First-principles data

Formula	Space group	System	Theory	Volume per atom [Å3/atom]	measured
YTe	P-6m2	-	r²SCAN	30	YTe (Fm-3m): volume = 28.57 Å³/atom (diffraction)
HfTi4Se10	P-3m1	at p = 6 GPa	LDA	19	-